DFT results

With r²SCAN, we obtain for monoclinic Cu$_2$NiSnSe$_4$ (C2, No. 5) a ħω_p of 1.01 eV, a root-mean-square Fermi velocity of 2.85 ×10⁵ m/s, an electrical resistivity times electron MFP of 156 ×10⁻¹⁶ Ω m², a min. plasma freq. of 0.42 eV, a plasma frequency along the direction where it is highest of 1.53 eV and a figure of merit ρλ along the optimal transport axis of 78.3 ×10⁻¹⁶ Ω m².
Calculations on monoclinic Ca$_5$Rh$_2$ (C2/m, No. 12) with r²SCAN yield an electric field gradient V$_{zz}$ at Rh of -7.31 ×10²¹ V/m² and an EFG asymmetry (Rh) of 0.45.
With r²SCAN, we obtain for orthorhombic HfPtZn$_2$ (Cmcm, No. 63) a DOS at E$_F$ with SOC of 0.50 per eV per atom and an E$_{coh}$ (SOC) of 4.11 eV/atom.
With r2SCAN+rVV10, we obtain for tetragonal InSn$_2$Se$_4$ (I$\bar{4}$2d, No. 122) a bulk modulus B$_0$ of 37 GPa.
With r2SCAN+rVV10, we obtain for monoclinic Y$_6$SnGe$_2$Te$_3$ (C2/m, No. 12) an electric field gradient V$_{zz}$ at Sn of 3.13 ×10²¹ V/m², an EFG asymmetry (Sn) of 0.53, an electric field gradient V$_{zz}$ at Ge of 0.79 ×10²¹ V/m², an EFG asymmetry (Ge) of 0.07, a Ge NQCC (absolute value) of 3.76 MHz and a highest ν$_{NQR}$(Ge) of 0.626 MHz.
With r²SCAN, we obtain for Rh2FeAl (P4/mmm) an imaginary part of the dielectric constant due to interband transitions at 3 eV of 20 and an imaginary part of the dielectric constant due to interband transitions at 5 eV of 6.8.
With r²SCAN, we obtain for tetragonal Mg$_3$TaIr$_4$ (P4/mmm, No. 123) a shortest Mg–Ir distance of 2.68 Å and a shortest Ta–Ir distance of 2.68 Å.
With r2SCAN+U, we obtain for SrCdMn2F8 (Cmmm) an electron m* (∥ a) of 0.57 m₀, an effective electron mass in the c direction of 0.57 m₀ and an electron effective mass m$_e$* along the b direction of 0.58 m₀.
Calculations on tetragonal MgRuGa$_5$ (P4/mmm, No. 123) with r²SCAN yield a ratio of absorption cross-section to particle volume for a small sphere suspended in water at wavelengths of 400 to 700 nm of 12 μm²/μm³ and a ratio of absorption cross-section to particle volume for a small sphere suspended in water at wavelengths of 700 to 1350 nm of 4.3 μm²/μm³.
Calculations on monoclinic Cs$_3$La$_2$BiSe$_6$ (C2/m, No. 12) with r2SCAN+rVV10 yield a m*$_{DOS}$ (electrons) of 1.5 m₀, an effective density of states for electrons at room temperature of 4.8e+19 cm⁻³, a splitting between the lowest and second-lowest conduction bands of 0.23 eV, a m$_h$* of 2.0 m₀, a m*$_{DOS}$,h of 5.9 m₀ and an effective valence band density of states (300 K) of 3.6e+20 cm⁻³.
Calculations on monoclinic BiCo$_4$O$_8$ (C2/m, No. 12) with r2SCAN+U yield a per-atom electron population of the occupied O(2p) states of 4.9 and a mean energy of the filled oxygen 2p states measured from the valence band edge of -3.78 eV.
With r²SCAN, we obtain for triclinic NaMnTiS$_3$ (P$\bar{1}$, No. 2) a net magnetic moment μ of 0.00 Bohr magnetons per atom.
Calculations on Sc5SnTe5 (C2/m) with r2SCAN+rVV10 yield a cell volume per atom of 27.1 Å3/atom.
Calculations on Pb3O5 (Cmce) with r²SCAN yield an average Bader charge of Pb of 1.88 e and an average Bader charge of O of -1.13 e.
With r²SCAN, we obtain for orthorhombic Ag$_4$AuZn (Amm2, No. 38) a mean Bader basin volume V$_{Bader}$ of Ag of 16.9 Å^3, a mean Bader basin volume V$_{Bader}$ of Au of 19.3 Å^3 and a mean Bader basin volume V$_{Bader}$ of Zn of 14.1 Å^3.
With r²SCAN, we obtain for hexagonal La (P6/mmm, No. 191) a modulus of rigidity (G) of 7.5 GPa, an E of 20.5 GPa, a Poisson's ratio of 0.37, a mass density of 6.19 g/cm³, a bulk modulus of 26.1 GPa and an A$_U$ of 1.4. In experiments on La (4-layer polytype, P63/mmc), the bulk modulus is 27.9 GPa (CRC handbook value). In experiments on La (P63/mmc), the Poisson's ratio is 0.28 (polycrystal, 295 K). In experiments on La (dhcp, P63/mmc), the shear modulus is 14.9 GPa. In experiments on La (hcp, P63/mmc), the density is 6.174 g/cm³. In experiments on La (hexagonal, P63/mmc), the Young's modulus is 38.4 GPa (298 K).
Calculations on monoclinic C$_4$H$_{10}$Cl$_4$O$_2$W (Cc, No. 9) with r2SCAN+rVV10 yield an elastic constant C$_{11}$ of 24.1 GPa, an elastic constant C$_{12}$ of 7.4 GPa, an elastic constant C$_{13}$ of 8.4 GPa, an elastic constant C$_{22}$ of 19.8 GPa, an elastic constant C$_{23}$ of 8.2 GPa and an elastic constant C$_{33}$ of 16.7 GPa.
Calculations on trigonal CsTlHfF$_6$ (P312, No. 149) with HSE yield a calculated bandgap energy of 6.24 eV.
With r2SCAN+SOC, we obtain for rhombohedral K$_3$CeY$_3$Se$_8$ (R$\bar{3}$m, No. 166) a valence-band spin splitting Δ$_v$ of 0.00 meV, a spin-splitting coefficient α$_{VB}$ of 0.00 eV Å, a conduction-band spin splitting Δ$_c$ of 0.00 meV and a spin-splitting coefficient α$_{CB}$ of 0.00 eV Å.
Calculations on orthorhombic ZrTi$_2$Nb (Pmma, No. 51) with r²SCAN yield an imaginary part of the dielectric constant due to interband transitions at 0.5 eV of 83, an imaginary part of the dielectric constant due to interband transitions at 0.75 eV of 78, an imaginary part of the dielectric constant due to interband transitions at 1 eV of 60, an imaginary part of the dielectric constant due to interband transitions at 1.25 eV of 44, an imaginary part of the dielectric constant due to interband transitions at 1.5 eV of 32 and an imaginary part of the dielectric constant due to interband transitions at 2 eV of 24.
With r2SCAN+rVV10, we obtain for orthorhombic Y$_7$BiSe$_5$ (Cmcm, No. 63) a centroid of the occupied Se 4p PDOS (E$_F$ = 0) of -5.11 eV.
With r²SCAN, we obtain for hexagonal TmPt$_2$B (P6$_2$22, No. 180) a ħω_p of 1.65 eV, a root-mean-square Fermi velocity of 2.85 ×10⁵ m/s, an electrical resistivity times electron MFP of 61.2 ×10⁻¹⁶ Ω m², a min. plasma freq. of 1.34 eV, a plasma frequency along the direction where it is highest of 2.15 eV and a figure of merit ρλ along the optimal transport axis of 47.1 ×10⁻¹⁶ Ω m².
With r²SCAN, we obtain for monoclinic WGeAs (C2/m, No. 12) a solar absorptance of an opaque sample of 54 %, a daylight transmission at 10 nm thickness of 23 %, a hyperbolic window width of 0.00 eV and an average imaginary part of the interband relative permittivity (800–2500 nm) of 15.
Calculations on triclinic C$_{12}$H$_7$Cl$_4$NO$_2$S (P$\bar{1}$, No. 2) with r2SCAN+rVV10 yield an enthalpy of formation of -0.17 eV/atom.